Simulation summary

Mn4Al3Si (P4/mmm)
functional: PBEsol+SOC
magnetic moment: 0.76 μB per atom

rhombohedral VMoF₆ (R-3, rhombohedral), ε_[11-20] = +0.75%, uniaxial
functional: DFT-PBEsol
magnetic moment: 0.62 μB per atom

monoclinic MnZnCl₂ (C2/m, monoclinic)
functional: DFT-PBEsol
magnetic moment: 0.00 μB per atom

rhombohedral CoRh₃O₈ (R-3m, rhombohedral)
functional: HISS
magnetic moment: 0.33 μB per atom

rhombohedral Cd₂Fe₃Si (R-3m, rhombohedral)
functional: HISS
magnetic moment: 1.42 μB per atom

ScNb2Mn3 (P4/mmm)
functional: r2SCAN+SOC
magnetic moment: 1.10 μB per atom

tetragonal Mn₂CoZn (P4mm, tetragonal), at a pressure of 5 GPa
functional: LAK
magnetic moment: 2.12 μB per atom

Ta2WVS8 (Pmm2)
functional: r2SCAN+rVV10
magnetic moment: 0.17 μB per atom

rhombohedral vanadium(IV) sulfide (VS₂) (R-3m, rhombohedral), +1.6% equibiaxial strain in (0001)
functional: rVV10
magnetic moment: 0.21 μB per atom

rhombohedral chromic chloride (CrCl₃) (R-3c, rhombohedral), cell parameters taken from MoCl₃
functional: mTASK
magnetic moment: 0.00 μB per atom
experiment: unstrained CrCl3 (R-3): saturation moment per atom = 0.72 μB (in a saturating field, magnetometry)

orthorhombic VMnIrNi (Pmmm, orthorhombic)
functional: optB88-vdW
remark: doubtful
magnetic moment: 0.42 μB per atom

Mn2ReFeB4 (Pm)
functional: AM05
magnetic moment: 0.74 μB per atom

TiVCo2Sb2 (P-4m2)
functional: DFT-PBEsol
magnetic moment: 0.17 μB per atom

tetragonal ScMnAsO (P4/nmm, tetragonal), -0.5% equibiaxial strain in (001)
functional: DFT-HSE06
magnetic moment: 1.18 μB per atom

rhombohedral manganese(II) metasilicate (MnSiO₃) (R-3, rhombohedral)
functional: DD-RSH-CAM
magnetic moment: 0.00 μB per atom

Heusler Co₂MnGa, ε_[111] = +3%, uniaxial
functional: LAK
magnetic moment: 1.36 μB per atom
experiment: Co2MnGa (Fm-3m): net moment = 1.02 μB/atom (at 5 K, by SQUID magnetometry, on a single crystal)

Ba2CeRuO6 (Fm-3m)
functional: MGGAC
magnetic moment: 0.20 μB per atom

CoPt3 (C2/m), +3.6% biaxial strain in the (001) plane
functional: DFT-PBEsol
magnetic moment: 0.74 μB per atom
experiment: unstrained Co0.25Pt0.75 (Pm-3m): saturation moment per atom = 0.61 μB

monoclinic NaLiCoSnO₄ (P2/m, monoclinic)
functional: DFT-PBEsol
magnetic moment: 0.38 μB per atom

orthorhombic ZrVCu (Imma, orthorhombic), cell parameters taken from ZrVIr
functional: SCAN
remark: doubtful: the cells may be in different spin or electronic states, so their differences needn't come from the stated change
magnetic moment: 0.47 μB per atom

monoclinic ZrMnAu₄ (C2/m, monoclinic)
functional: DFT-PBEsol
magnetic moment: 0.70 μB per atom

full-Heusler FeCo₂Ga, +1.6% equibiaxial strain in (001)
functional: mBEEF
magnetic moment: 1.26 μB per atom
experiment: unstrained FeCo2Ga (Fm-3m): saturation moment per atom = 1.26 μB

tetragonal Heusler FeRh₂Sn
functional: DFT (LDA)
remark: not the ground state
magnetic moment: 0.00 μB per atom
experiment: saturation moment per atom = 0.925 μB

trigonal calcium iron arsenide (CaFe₂As₂) (P-3m1, trigonal)
functional: DFT (LDA)
remark: not the ground state
magnetic moment: 0.92 μB per atom

triclinic VZr₂Se₃S₃ (P1, triclinic)
functional: PBEsol+SOC
magnetic moment: 0.11 μB per atom

full-Heusler FeCo₂Ge, ε_[111] = -0.8%, uniaxial
functional: AM05+SOC
magnetic moment: 1.36 μB per atom
experiment: unstrained FeCo2Ge (full-Heusler, Fm-3m): saturation moment per atom = 1.385 μB

tetragonal TiPt₂Ni (P4/mmm, tetragonal), cell parameters taken from ZrPt₂Ni
functional: optPBE-vdW
magnetic moment: 0.00 μB per atom

L21 GdPd₂In, +2% equibiaxial strain in (001)
functional: BEEF-vdW
magnetic moment: 1.79 μB per atom

CoIn (Pm-3m), on the lattice of RhIn
functional: WC
magnetic moment: 0.29 μB per atom

NiPt (Pm-3m), on the lattice of NiAl
functional: DFT-r2SCAN
magnetic moment: 0.57 μB per atom
experiment: unstrained NiPt (disordered, Fm-3m): saturation moment per atom = 0.25 μB (disordered, vibrating sample magnetometer)

Mn2CoSn3 (Cmmm)
functional: PBEsol+SOC
remark: doubtful: the result may owe much to the strain of another method's geometry
magnetic moment: 0.95 μB per atom

D03 trimanganese silicide
functional: DFT-PBEsol
remark: doubtful
magnetic moment: 0.27 μB per atom